## monoclinic Ba<sub>4</sub>Mg<sub>2</sub>Sb<sub>3</sub>As (Cm)
DFT-r2SCAN results
volume: 37.3 Å³/atom

## tetragonal YCoBN (P4/nmm)
vdW-DF-cx results
volume: 11.1 Å³/atom

## TiPtSi (F-43m), -0.5% biaxial strain in the (001) plane
DFT-r2SCAN results
volume: 16.8 Å³/atom

## rhombohedral GaAlP<sub>2</sub> (gallium aluminum phosphide) (R3m), pressurized to 1.5 GPa
DFT-PBEsol results
volume: 19.9 Å³/atom

## tetragonal NaTbO<sub>2</sub> (sodium terbium oxide) (I4<sub>1</sub>/amd)
DFT-PBEsol results
volume: 13.6 Å³/atom

## Na2K3RbSb2 (P3m1, #156)
r2SCAN-L results
volume: 37.8 Å³/atom

## anatase-type SnO<sub>2</sub>
DFT-PBEsol results
volume: 13.7 Å³/atom
expt.: SnO2 (P42/mnm): volume 11.92 Å³/atom (diffraction)

## wurtzite GaN (P6<sub>3</sub>mc)
GAM results
volume: 12.1 Å³/atom
expt.: volume 11.52 Å³/atom (diffraction)

## monoclinic ScSb<sub>3</sub>Se<sub>4</sub>Te<sub>2</sub> (Pm)
r2SCAN+D3(BJ) results
volume: 28.3 Å³/atom

## monoclinic BiSbSeTe<sub>2</sub> (C2/m)
rVV10 results
volume: 33.2 Å³/atom

## trigonal SiSbH (P3m1)
rev-vdW-DF2 results
volume: 23.4 Å³/atom

## cubic InBr (indium bromide) (Fm-3m)
DFT-PBEsol results
volume: 34.1 Å³/atom
expt.: InBr (Cmcm): volume 32.67 Å³/atom (diffraction)